{"formula": "Co2PdPtNi2", "sg": "P3m1, #156", "case": "(1,1) superlattice", "xc": "PET-OMat-S (machine-learned potential)", "ΔE_f [eV per atom]": 0.03}
{"formula": "MgCdTe2", "sg": "P-4m2", "xc": "BLYP", "remark": "doubtful: it includes the strain energy of another functional's geometry", "ΔE_f [eV per atom]": -0.78}
{"formula": "InAlSbAs", "sg": "P3m1, #156", "case": "(1,1) superlattice", "xc": "PBEsol0", "remark": "doubtful: the run may have ended in a false, metastable or unconverged electronic or spin state", "computed electronic band gap [eV]": 0.36}
{"formula": "Ta3Sb", "sg": "Pm-3n", "xc": "PET-OMAD-S (machine-learned potential)", "volume [Å³/atom]": 18.0, "expt.": "volume = 18.24 Å³/atom (diffraction)"}
{"formula": "AlAsS2Se2", "sg": "P-4, #81", "xc": "PBE+D3(BJ)", "ΔE_f [eV per atom]": -0.38}
{"formula": "BiSbSTe2", "case": "ultrathin sheet, parallel-stacked bilayer, Te on top of S", "xc": "hybrid DFT (HSE06)", "remark": "doubtful", "electron affinity χ [eV]": 5.61}
{"formula": "In3GaAl2Sb3As3", "sg": "Pm, #6", "case": "(2,2) superlattice", "xc": "DFT-PBEsol", "volume [Å³/atom]": 28.5}
{"formula": "YLuO3", "sg": "P3m1, #156", "case": "(1,1) superlattice", "xc": "MACE-MPA-0 (machine-learned potential)", "Debye characteristic temperature from elastic data [K]": 354.7}
{"formula": "CaLaPbSn5", "sg": "Pmmm", "case": "2 + 2 superlattice", "xc": "PET-OMat-S (machine-learned potential)", "volume [Å³/atom]": 28.1}
{"formula": "Ta2VN3", "sg": "P-6, #174", "xc": "DFT (r2SCAN)", "remark": "doubtful: it includes the strain energy of another functional's geometry", "ΔE_f [eV per atom]": -1.26}
{"formula": "LiScSeS", "sg": "P3m1, #156", "case": "(2,2) superlattice", "xc": "PET-MAD-S 1.6 (machine-learned potential)", "bulk elastic modulus [GPa]": 55}
{"formula": "HgGeO3", "sg": "R-3c", "xc": "DFT-PBEsol", "ΔE_f [eV per atom]": -1.09}
{"formula": "CdSc2Se4", "case": "sheet", "xc": "HSE03", "computed E_g^dir [eV]": 1.999}
{"formula": "NaLiTa2O6", "sg": "R3, #146", "xc": "MACE-MPA-0+D3(BJ) (machine-learned potential)", "ΔE_f [eV per atom]": -2.87}
{"formula": "CsRbCa2Y2Te6", "sg": "Amm2, #38", "case": "(1,1) superlattice", "xc": "revTPSS", "remark": "doubtful: it includes the strain energy of another functional's geometry", "ΔE_f [eV per atom]": -1.39}
{"formula": "HfSn3Se4S4", "sg": "R3m, #160", "case": "(1,1) superlattice", "xc": "DFT-PBE", "remark": "doubtful: it includes the strain energy of another functional's geometry", "ΔE_f [eV per atom]": -0.58}
{"formula": "MgNb3", "sg": "Pm-3n, #223", "xc": "WC", "remark": "doubtful: it includes the strain energy of another functional's geometry", "ΔE_f [eV per atom]": 0.29}
{"formula": "Tl2O", "case": "ultrathin sheet, bilayer, 0° twist, Tl atop Tl", "xc": "DFT (r2SCAN)", "electron affinity χ [eV]": 3.91}
{"formula": "Mo2TeSSe2", "sg": "R3m, #160", "case": "(1,1) superlattice", "xc": "PBE+D3(BJ)", "bulk elastic modulus [GPa]": 56}
{"formula": "CuI", "case": "ultrathin sheet, parallel-stacked bilayer, I on top of Cu", "xc": "r2SCAN+D3(BJ)", "adhesion energy between the two layers [J m-2]": 0.270}
{"formula": "Hf2S2TeSe", "sg": "P3m1, #156", "case": "(1,1) superlattice", "xc": "DFT (r2SCAN)", "DOS near E_F (about ±0.4 eV) [states/eV per atom]": 0.139}
{"formula": "PtSSe", "case": "ultrathin sheet, bilayer, 0° twist, Se atop Se", "xc": "PBE+D3(BJ)", "computed electronic band gap [eV]": 0.36}
{"formula": "MgCdSeS", "sg": "I212121, #24", "case": "(1,1) superlattice", "xc": "PET-OMAD-S (machine-learned potential)", "ΔE_f [eV per atom]": -0.95}
{"formula": "SrMgZnN2", "sg": "P2/m, #10", "case": "(1,1) superlattice", "xc": "GLLB-SC", "hole eff. mass (directional harmonic avg.) [mₑ]": 0.472}
{"formula": "Si", "xc": "DFT-PBEsol", "bulk elastic modulus [GPa]": 94, "expt.": "bulk modulus = 97.9 GPa (diamond, isothermal)"}
{"formula": "SnGe3TeSe2S", "sg": "Pm", "case": "3 + 3 superlattice", "xc": "rev-vdW-DF2", "density [g/cm3]": 5.420, "average distance from each atom to its closest neighbor [Å]": 2.602, "unit-cell parameter a [Å]": 4.481, "b [Å]": 3.993, "unit cell dimension c [Å]": 33.61, "conventional unit cell angle β [deg]": 90.36}
{"formula": "Ga2NAs", "sg": "P3m1", "xc": "DFT-PBEsol", "ΔE_f [eV per atom]": -0.11}
{"formula": "Sb2Se2Te", "case": "ultrathin sheet, bilayer, 180° twist, Se on top of Sb", "xc": "DFT (LDA)", "computed electronic band gap [eV]": 0.35}
{"formula": "MoSeTe", "case": "ultrathin sheet", "xc": "vdW-DF", "computed E_g^dir [eV]": 1.075}
{"formula": "PbSb2Te4", "case": "ultrathin sheet", "xc": "HSEsol", "computed electronic band gap [eV]": 1.09}
{"formula": "HfTiPdZn", "sg": "P4/mmm, #123", "case": "(2,2) superlattice", "xc": "MACE-MPA-0 (machine-learned potential)", "elastic tensor component C44 [GPa]": 58.47}
{"formula": "SnGe3Se2S2", "sg": "Pm, #6", "case": "(1,1) superlattice", "xc": "DFT-PBEsol", "density [g/cm3]": 5.226, "average distance from each atom to its closest neighbor [Å]": 2.596, "unit-cell parameter a [Å]": 4.058, "b [Å]": 7.819, "unit cell dimension c [Å]": 5.598, "conventional unit cell angle β [deg]": 91.92}